Computed values

crystal; symmetry; case; method; remark; result; lab value
VAs; No. 63; -; r2SCAN; -; enthalpy of formation -0.7 eV per atom; -
chalcopyrite CuAlTe2; -; -; Boltzmann equation in r2SCAN+rVV10; -; "wave-like tunneling fraction of the lattice thermal conductivity at room temperature from the Boltzmann transport equation with r2SCAN 1.00 %; max/min LTC anisotropy at room temperature (DFT-r2SCAN + BTE) 1.04; smallest principal value of the lattice thermal conductivity tensor at room temperature from the Boltzmann transport equation with r²SCAN 10.69 W/mK; mean relative phonon linewidth at room temperature (BTE, r2SCAN) 0.95 %; r2SCAN BTE lattice thermal conductivity at room temperature, averaged over x, y and z 10.97 W/mK; average κ_lat (r2SCAN+vdW, 300 K, grain size 20 nm) 2.25 W/mK"; thermal conductivity 0.032 W/(cm K) (chalcopyrite)
Ba2Ag2Sn; Immm; spin-orbit: if heavy; the bands' velocities (r2SCAN, with PBEsol's spin-orbit correction); -; unscreened plasma frequency (r2SCAN, spin-orbit corrected where applicable) 2.08 eV; -
Au2Sb3; R-3m; -; r2SCAN+D4; -; "density 10.51 g/cm³; formation energy with respect to competing phases 35 meV atom⁻¹; total density of states (TDOS) at EF 0.50 per eV per atom"; -
MgSiAsP; No. 24; -; Boltzmann equation in r2SCAN; -; "wave-like tunneling fraction of the lattice thermal conductivity at room temperature from the Boltzmann transport equation with r2SCAN 0.62 %; r2SCAN anisotropy ratio (max/min) of the lattice thermal conductivity κL at room temperature 1.16; smallest principal value of the lattice thermal conductivity tensor at room temperature calculated with the r²SCAN functional 16.45 W/mK; average frequency-normalised phonon broadening at room temperature at the r2SCAN level 0.6 %; r2SCAN BTE lattice thermal conductivity at room temperature, averaged over x, y and z 17.66 W/mK"; -
Sr2Si5N8 (100) surface; No. 31; -; r2SCAN+rVV10; -; ionization potential (IP) 5.5 eV; -
Sc2MoO6; No. 150; gap: own, wavelength: 589, thickness: 500; r2SCAN with independent particles and r2SCANh's gap, at 589 nm; -; "real part of the refractive index at 589 nm (provided the direct gap exceeds the photon energy) 2.441; refractive-index anisotropy Δn at 589 nm (when below the direct energy gap) 0.033"; -
C15 CaPd2 (311) surface; -; -; r2SCAN; -; surface energy σ 1.2 J m-2; -
BaZn; Pm-3m; (321) surface; r2SCAN; -; surface energy σ 0.4 J m-2; -
MgAl2GeN4; No. 121; -; strained cells' levels (r2SCAN, without spin-orbit coupling); -; deformation potential constant for holes 3.0 eV; -
Hf2ZnSb3; P-4m2; (111) surface; r2SCAN; -; surface energy σ 0.9 J m-2; -
CsLaZnTe3; No. 63; -; r2SCAN; -; "modulus of rigidity (G) 8 GPa; Young modulus 20 GPa"; -
chalcopyrite ZnSnP2; No. 122; -; Boltzmann equation in the hybrid HSE06; -; "off-diagonal share of the lattice thermal conductivity at room temperature in an HSE06 BTE calculation 0.53 %; max/min LTC anisotropy at room temperature (DFT-HSE06 + BTE) 1.05; lowest directional lattice thermal conductivity at room temperature from the Boltzmann transport equation with HSE06 37.24 W/mK; mean ratio of phonon linewidth to phonon frequency at room temperature from the Boltzmann equation with HSE06 force constants 0.36 %; κl,avg (HSE06, T = 300 K) 37.8 W/mK"; thermal conductivity 4.2 W/(m K) (polycrystal, 300 K, flash thermal diffusivity)
SrZrSe3; No. 62; -; strained cells' stresses (r2SCAN+rVV10); -; longitudinal elastic constant supplied to AMSET 92 GPa; -
BaPd3Ge; No. 74; -; r2SCAN; -; "density 8.07 g/cm³; formation energy with respect to competing phases 28 meV atom⁻¹; cohesive energy of the solid 4.30 eV per atom; total density of states (TDOS) at EF 0.43 per eV per atom"; -
HfTaC; No. 62; -; r2SCAN; -; "Ep,mid/Ep,max of the three principal plasma energies 0.61; solar-weighted absorptance of a planar surface 49 %; visible light transmittance of a film 200 nm thick 0.00 %; −ε1/ε2 at 555 nm 0.00; power reflection coefficient at 555 nm 48 %; reflectance difference between polarizations at 555 nm 4 points"; -
NbFeB; P-62m; (11-21) surface; r2SCAN; -; surface energy σ 3.1 J m-2; -
MgCrO4 (011) surface; No. 63; nonmagnetic calculation; r2SCAN; -; surface energy σ 0.6 J m-2; -
Pb2In3Cl7; Cmc21; -; r2SCAN; -; "density 4.27 g/cm³; formation energy with respect to competing phases 45 meV atom⁻¹; cohesive energy of the solid 2.97 eV per atom"; -
YSb3Te6; No. 160; -; r2SCAN+D4; -; "modulus of rigidity (G) 19 GPa; Young modulus 46 GPa"; -
Ba2SrTeO6; R-3; gap: HSE06, wavelength: 180, thickness: 500; an independent-particle absorption spectrum (r2SCAN, shifted to HSE06's gap); -; "calculated absorption onset relative to the band gap 0.62 eV; 180 nm refractive index 2.49; birefringence Δn at 180 nm 0.081"; -
ZnGaAsS; R3m; -; r2SCAN; -; "largest eigenvalue of κ_lat (r2SCAN, phonon BTE, T = 300 K) 20.40 W/mK; relative increase in r²SCAN κ_lat at room temperature on removing phonon-isotope scattering 2.8 %"; -
Pb7SnTe8; No. 225; -; r2SCAN+rVV10; without LO-TO splitting; maximum zone-center phonon frequency (no LO-TO splitting) 111 cm⁻¹; -
CsMnVF6; Imma; -; r2SCAN+U; -; "modulus of rigidity (G) 25 GPa; Young modulus 63 GPa"; -
BaCu2S2; I41/amd; -; r2SCAN; -; "density 4.36 g/cm³; formation energy with respect to competing phases 49 meV atom⁻¹; cohesive energy of the solid 4.23 eV per atom"; -
TiTaMo; No. 107; -; r2SCAN; -; "Ep,mid/Ep,max of the three principal plasma energies 1; solar-weighted absorptance of a planar surface 37 %; visible light transmittance of a film 10 nm thick 19 %; −ε1/ε2 at 633 nm 0.00; power reflection coefficient at 633 nm 56 %; reflectance difference between polarizations at 633 nm 11 points"; -
SrZn2N2; No. 164; -; r2SCAN; -; total magnetic moment per atom 0.0 Bohr magnetons per atom; -
PbSnTeSe (21-34) surface; No. 160; -; r2SCAN+rVV10; -; surface energy σ 0.4 J m-2; -
YSbTe (001) surface; No. 62; -; r2SCAN; -; surface energy σ 0.6 J m-2; -
In3Sb5O12; I-43m; -; HSE06; -; calculated minimum direct band gap 3.55 eV; -
KTa2Se4; No. 6; -; r2SCAN+rVV10; -; "density 6.71 g/cm³; formation energy with respect to competing phases 89 meV atom⁻¹; cohesive energy of the solid 5.10 eV per atom; total density of states (TDOS) at EF 0.29 per eV per atom"; -
CaTh4As5; Immm; -; the bands' velocities (r2SCAN, with PBEsol's spin-orbit correction); -; unscreened plasma frequency (r2SCAN, spin-orbit corrected where applicable) 3.73 eV; -